Simulation summary

Within B3LYP, rhombohedral Bi (space group R3̄m, rhombohedral) is found to have an elastic tensor component C33 of 7.0 GPa, an elastic tensor component C44 of 3.8 GPa and an elastic tensor component C66 of 19.6 GPa. In the lab, it shows a C33 of 37 GPa (trigonal, single crystal, 298 K), a C44 of 11.3 GPa (single crystal, 300 K) and a C66 of 19.41 GPa (290 K, ultrasonic pulse echo). Within PBE+U, V₂CAs MAX phase is found to have an average volume per atom of 12.5 Å^3/atom. Within HSE06+D3, corundum-type V2O3 (space group R-3c) is found to have a length of lattice vector a of 4.972 Å and a unit cell dimension c of 13.762 Å. Measurements on it find a = 4.952, c = 14.005 Å (corundum, 298 K). Rb2CO3 (space group P21/c) was studied in vdW-DF-cx, where its length of lattice vector a equals 5.864 Å, its b-axis length equals 10.055 Å, its unit cell dimension c equals 7.329 Å and its angle β between lattice vectors a and c equals 98.82 degrees.